Ba3 O1 Te2 (P-3m1) by MACE-MPA-0 (machine-learned potential) (remark: without LO-TO splitting) -> top zone-centre optical mode 270 cm-1
Cl6 In2 Rb1 Sc1 (R3) by SevenNet-l3i5 (machine-learned potential) -> lowest zone-centre optic mode frequency (negative when imaginary) 29.78 cm-1
As1 Co5 (Cmmm) by MACE-MPA-0 (machine-learned potential) -> mean atomic volume 11.3 Å³/atom
Pt5 Zn1 (P4/mmm) by DFT-PBEsol -> mean atomic volume 14.7 Å³/atom
Ge1 Pd1 S4 (P-1) by rVV10 -> mean atomic volume 19.8 Å³/atom
SbH (Aem2) by rev-vdW-DF2 (remark: doubtful) -> average distance from each atom to its closest neighbor 1.740 Å, a-axis length 4.689 Å, lattice constant c 8.100 Å, first-shell ⟨d⟩ at the Sb site 1.740 Å
Ag2 Li1 S4 Sb1 (I-4), under uniaxial strain of +1% in the [110] direction by DD-r2SCANH -> calculated energy gap 2.30 eV
Ba1 N2 Zr1 (I-42d) by DFT-PBEsol (remark: doubtful) -> electron effective mass 0.40 m_0
Sr2PdCuAs2 (P-6m2) by BLYP -> DOS within ~0.2 eV of EF 0.347 states/eV per atom
F6 Mo1 V1 (R-3), under uniaxial strain of +0.75% in the [11-20] direction by DFT-PBEsol -> calculated energy gap 0.00 eV
ilmenite-type ZnGeO3, under biaxial strain of +3% in the (11-20) plane by DFT-r2SCAN -> average distance from each atom to its closest neighbor 1.896 Å, smallest first-neighbour distance of oxygen 1.854 Å, longest O bond length in the first coordination shell 2.051 Å
Ga1 Pd1 Sc1 (Cmcm) by DFT-r2SCAN -> electron-phonon coupling strength λ 0.412, electron mean free path λ (300 K) 8.226 nm
Mg1 Pd2 Zn1 (Fm-3m) by DFT (LDA) -> heat of formation -0.66 eV per atom
LuSbO4 (I41/a) by AM05 (remark: doubtful) -> directionally averaged hole effective mass (harmonic mean) 4.623 m_0
Al2 Hg1 (Fm-3m) by DFT-HSE06 -> heat of formation 0.11 eV per atom
SnSi3 (P3m1), -3% uniaxial strain along [0001] by PET-OMat-S (machine-learned potential) -> mean atomic volume 23.5 Å³/atom
Cu5 Ge1 (C2/m) by DFT-PBEsol -> bulk modulus B 156 GPa
Hg1 Mg2 Te5 Zn2 (R3m) by DFT (LDA) -> mean atomic volume 31.2 Å³/atom
Ge2 Ni1 Pd1 (Pmc21) by DFT-PBEsol -> resistivity ρ at 300 K 14.7 micro-ohm cm
Mo2 P3 V1 (R32) by LAK (remark: doubtful: it includes the strain energy of another functional's geometry) -> heat of formation -0.68 eV per atom
Al5 Nb1 Ru1 Ti1 (P4/mmm) by DFT-PBEsol (remark: without LO-TO splitting) -> top zone-centre optical mode 355 cm-1
Ag2 Ge1 S1 Se3 Zn1 (Cm) by PET-OMAD-S (machine-learned potential) -> mean atomic volume 23.3 Å³/atom
CdI2-type SiS2, under uniaxial strain of +0.5% in the [11-20] direction by r2SCAN+D3(BJ) (remark: without LO-TO splitting) -> top zone-centre optical mode 576 cm-1; vs lab value: unstrained SiS2 (bulk chain structure of edge-sharing tetrahedra, Ibam): highest zone-centre phonon 630 cm⁻¹ (Raman)
Ge2 Mo1 Sb2 Zr1 (P4mm) by PET-MAD-S 1.6 (machine-learned potential) -> bulk modulus B 105 GPa
LaAg4In (Cmmm) by DFT-HSE06 -> bulk modulus B 73 GPa
Mo1 Nb1 Ta1 (Imma), same cell size and shape as ZrNbMo by r2SCAN+SOC -> DOS within ~0.2 eV of EF 0.471 states/eV per atom
S1 Se1 Sr2 (R-3m) by DFT-r2SCAN -> ρ 4.061 g cm⁻³, average distance from each atom to its closest neighbor 3.065 Å, a-axis length 4.357 Å, lattice constant c 21.36 Å, ⟨d⟩ from the Sr site to its 6 NNs 3.082 Å
Au2 Cs1 F8 Rb1 (Imm2) by BEEF-vdW (remark: doubtful) -> electron effective mass 3.66 m_0
Pb4 S4 Se1 Sn1 (R-3m), (0001) plane strained biaxially by +2%, remaining dimensions unchanged by DFT-PBEsol (remark: doubtful: the gap is so narrow that the bands may be crossed or inverted) -> calculated direct band gap 0.192 eV
Pd3PtAl8 (Pm-3m) by DFT-PBEsol -> heat of formation -0.69 eV per atom
Cu1 Ge2 Mn1 Y1 (I-4m2), +1.5% [110] uniaxial strain, lateral dimensions fixed by MACE-MPA-0 (machine-learned potential) -> strain-induced change in total energy 1.878 meV/atom, uniaxial stress σ (positive in tension) 2.258 GPa
Al3 As2 N1 (I-4m2), under uniaxial strain of +0.75% in the [110] direction by DFT-PBEsol -> strain-induced change in total energy 0.355 meV/atom, uniaxial stress σ (positive in tension) 0.876 GPa